First-principles data

We ran PBE on orthorhombic CrZrSi2 (Immm, No. 71) and found that its lattice constant a is 5.100 Å, its unit cell dimension b is 8.016 Å and its unit-cell parameter c is 17.48 Å. When an isolated sheet of SnVSe4 is calculated with PW91, the magnetic moment per atom is 0.15 Bohr magnetons per atom. When CSi4 (C2/m) is calculated with PET-OMat-S (machine-learned potential), the B0 is 111 GPa. When tetragonal Y2CsCAs (P4mm, No. 99) (biaxial ε∥ = -0.5%, (001) plane) is calculated with PBE, the atomic volume is 34.8 Å^3/atom. When rhombohedral Sn4GeSTe4 (R3m, No. 160) is calculated with PBE+SOC (remark: doubtful: it includes the strain energy of another functional's geometry), the heat of formation is -0.29 eV atom⁻¹. When trigonal Ge2Ga2Te5 (P-3m1, No. 164) is calculated with LDA, the density of states at the Fermi energy is 0.423 states/eV per atom. When antifluorite dimagnesium plumbide (biaxially strained by +1.5% in the (001) plane, cell otherwise fixed) is calculated with PET-OMat-S (machine-learned potential) (remark: without LO-TO splitting), the maximum zone-center phonon frequency (no LO-TO splitting) is 190 cm⁻¹. When monoclinic Cd4SSe3 (Cm, No. 8) is calculated with RPBE, the electron effective mass m* is 0.09 m₀. When monoclinic In2ScYN4 (Cm, No. 8) (shear strain of +1.5% between the [001] and [010] directions) is calculated with r2SCAN (remark: doubtful), the directionally averaged hole effective mass (harmonic mean) is 0.574 m₀. When NiAs-type nickel bismuthide (+2% axial strain in the [0001] direction) is calculated with LDA, the atomic volume is 18.5 Å^3/atom. We ran AM05 on rhombohedral K6CSe (R-3m, No. 166) and found that its atomic volume is 41.6 Å^3/atom. When hexagonal MoSeTe (P-6m2, No. 187) is calculated with r2SCAN, the directionally averaged hole effective mass (harmonic mean) is 0.986 m₀. We ran PBEsol on tetragonal hafnium(IV) oxide (P42/nmc, No. 137) (remark: doubtful: two programs disagree under PBEsol) and found that its lowest q = 0 optical phonon frequency ν_opt (minus sign if imaginary) is 78.12 cm⁻¹. We ran HSE06@PBE on orthorhombic Zn5MgS6 (Pmm2, No. 25) and found that its calculated minimum direct energy gap is 3.514 eV. We ran PBE on trigonal HfSiC2 (P3m1, No. 156) (biaxial ε∥ = -1.5%, (11-20) plane) and found that its lattice constant a is 3.305 Å, its unit-cell parameter c is 10.87 Å, its density is 7.351 g/cm^3, its nearest-neighbor distance averaged over all atoms is 1.965 Å, its distance from carbon to the closest atom in its first coordination shell is 1.841 Å and its longest C–neighbour distance in the first coordination sphere is 2.210 Å. When rhombohedral Sn3TiSe8 (R-3m, No. 166) (with the lattice vectors of TiSn3S8) is calculated with r2SCAN, the D(E) averaged from about 0.4 eV below to about 0.4 eV above EF is 0.251 states/eV per atom. We ran rev-vdW-DF2 on hexagonal MoSnSe4 (P-6m2, No. 187) (with the lattice vectors of SnMoS4) and found that its D(E) averaged from about 0.2 eV below to about 0.2 eV above EF is 0.391 states/eV per atom. We ran r²SCAN+D4 on Th2CeO6 (Immm) (-1.6% uniaxial strain along [001]) (remark: doubtful) and found that its directionally averaged hole effective mass (harmonic mean) is 1.286 m₀. When InAl3P3As (Pmm2) is calculated with PBE, the atomic volume is 22.8 Å^3/atom. We ran PET-OMat-S (machine-learned potential) on Zr8C3N5 (C2/m) (C2/m order with 29% unlike pairs) and found that its energy relative to the Cm ordering is 7.175 meV atom⁻¹. When orthorhombic VThB4 (Cmmm, No. 65) is calculated with r2SCAN, the lattice constant a is 7.462 Å, the unit cell dimension b is 9.594 Å, the unit-cell parameter c is 3.672 Å, the density is 8.243 g/cm^3 and the nearest-neighbor distance averaged over all atoms is 2.028 Å. We ran HSEsol on trigonal GaIn3Se3S (P3m1, No. 156) (biaxial ε∥ = +1.5%, (0001) plane) and found that its calculated electronic band gap is 0.76 eV. We ran WC on orthorhombic TiSnN2Cl2 (Pmm2, No. 25) (remark: doubtful: it includes the strain energy of another functional's geometry) and found that its heat of formation is -0.87 eV atom⁻¹. When orthorhombic CoFeB2 (Pmn21, No. 31) is calculated with r2SCAN, the magnetic moment per atom is 0.32 Bohr magnetons per atom. When CdHg4S5 (Imm2) is calculated with PBE0, the calculated electronic band gap is 1.24 eV. When tetragonal FeHgBa2S4 (P4/mmm, No. 123) is calculated with SevenNet-l3i5 (machine-learned potential), the lowest q = 0 optical phonon frequency ν_opt (minus sign if imaginary) is -43.42 cm⁻¹. We ran rev-vdW-DF2 on tetragonal ZnSnS2 (P4mm, No. 99) and found that its atomic volume is 22.4 Å^3/atom. When monoclinic Sn3Si2GeO12 (P2, No. 3) is calculated with r2SCAN (remark: without LO-TO splitting), the maximum zone-center phonon frequency (no LO-TO splitting) is 1033 cm⁻¹. We ran MACE-MPA-0 (machine-learned potential) on cubic VTaK2O6 (Fm-3m, No. 225) and found that its polycrystalline longitudinal elastic wave velocity vl is 7.572 km/s, its transverse acoustic velocity vT in polycrystalline form is 4.432 km/s and its θD^el is 634.6 K. When orthorhombic NiCoFe (Imm2, No. 44) (+2% axial strain in the [100] direction) is calculated with PBE, the magnetic moment per atom is 1.60 Bohr magnetons per atom. Measurements on unstrained Fe0.333Co0.333Ni0.333 (alloy, Fm-3m) find a saturation moment per atom of 1.702 μB (5 K, SQUID magnetometry). When orthorhombic Cu3Mg (Cmmm, No. 65) (with the lattice vectors of MgAg3) is calculated with LAK, the D(E) averaged from about 0.2 eV below to about 0.2 eV above EF is 0.324 states/eV per atom and the average vF is 9.715 10⁵ m/s. When RbNiFeAs2 (I-4m2) is calculated with PET-OMat-S (machine-learned potential), the elastic stiffness constant C44 is 24.02 GPa.